Na₆BiSbO₈ (space group P2) by DFT (PBE) => E_form -1.53 eV/atom
(100)-oriented tetragonal rutile vanadium dioxide surface, 4.5 Å film by DFT-LDA => WF 5.53 eV [lab value: VO2 (P21/c): work function 4.81 eV]
In₃AlSb₄ (space group P3m1), neutral antimony-on-indium antisite defect (Sb_{In}) (site 3 of 3), 32-atom cell, from the pure elements by PBE+D3(BJ) (remark: doubtful: it includes the strain energy of another functional's geometry) => ΔEf 1.46 eV
HgZnSTe (space group Pmm2), gallium incorporated on the zinc sublattice (Ga_{Zn}), 1 in 8 by DFT-LDA (remark: doubtful: it includes the strain energy of another functional's geometry) => energy of substitution 0.82 eV
PtBiTe (space group P213), (001) surface, 6.8 Å film by DFT (PBE) => VBM depth below vacuum 4.53 eV
(112̄0)-oriented 6R-calcium disilicide surface (space group R3̄m), 3.8 Å film by DFT (PBEsol) => WF 3.64 eV
LiGaSSe (space group P3m1), neutral sulfur vacancy (V_{S}), 36-atom cell, from the pure elements by DFT (PBE) (remark: doubtful) => ΔEf 2.23 eV
ScAl₃O₆ (space group Cm), neutral oxygen vacancy (V_{O}) (next to 3 Al and 1 Sc), 30-atom cell, from the pure elements by DFT (PBEsol) => ΔEf 6.59 eV
Ge₄STeSe₂ (space group Pm) by r²SCAN+rVV10 => E_form -0.17 eV/atom
TaNbWP₃ (space group P3m1), neutral tungsten vacancy (V_{W}), 24-atom cell, from the pure elements by PET-OMAD-S (machine-learned potential) => ΔEf 2.13 eV
Ti3CN2 (space group P-3m1) by DFT (PBEsol) => DOS within ~0.2 eV of EF 0.369 states/eV per atom
Cu₂CdSnO₄ (space group C2/m) by vdW-DF-cx => computed HOMO-LUMO gap 0.000 eV
nickel monosilicide (space group Pmmn) by WC => DOS within ~0.2 eV of EF 0.274 states/eV per atom, avg. Fermi velocity vF 5.872 10⁵ m/s
(110)-oriented cubic cadmium selenide surface (space group F4̄3m), 8.7 Å film by DFT (PBEsol) (remark: doubtful: it includes the strain energy of another functional's geometry) => E_surf 0.33 J/m^2
α-PtO2 (space group P-3m1), sheet, 2 layers by DFT-LDA => computed band-gap energy 1.44 eV [lab value: PtO2 (P-3m1): band gap 1.8 eV (nanostructure, quoted from Jin et al.)]
NaTl (space group Fd-3m), (001) surface, 13.4 Å film by DFT (PBE) => nearest-neighbor distance averaged over all atoms 3.342 Å, film thickness (nucleus to nucleus) 12.06 Å, separation of the closest pair of atoms 3.309 Å
SnPbSi₂Ge₄ (space group I4̄) by DFT (PBEsol) => volume 25.1 Å³/atom
MnGeO3 (space group R3c), neutral O interstitial, 40-atom cell by DFT (PBE) => maximum host-atom displacement 0.583 Å
(010)-oriented WMo surface (space group Cmmm), 6.7 Å film by SevenNet-0 (machine-learned potential) => E_surf 3.53 J/m^2
Co2GaAs (space group P21), (001) surface, 9.4 Å film by DFT-LDA => WF 4.81 eV
Cd₂Al₄Se₅S₃ (space group Cm) by DFT-LDA => volume 20.8 Å³/atom
beta-gallium(II) selenide (space group P6₃/mmc), ultrathin sheet, 1 layer by PBEsol+D3(BJ) => computed band-gap energy 2.30 eV [lab value: GaSe (P63/mmc): band gap 2.3 eV (film, 3 layers, 77 K, scanning tunnelling spectroscopy)]
AuLaO₂ (space group P6₃/mmc), magnesium incorporated on the lanthanum sublattice (Mg_{La}), 1 in 8 by DFT (PBEsol) => energy of substitution 4.76 eV
MgGeO3 (space group C2/m), neutral Ge-on-Mg antisite, 30-atom cell by DFT (PBEsol) => mean outward relaxation of the nearest neighbours around the defect 0.051 Å, maximum host-atom displacement 0.182 Å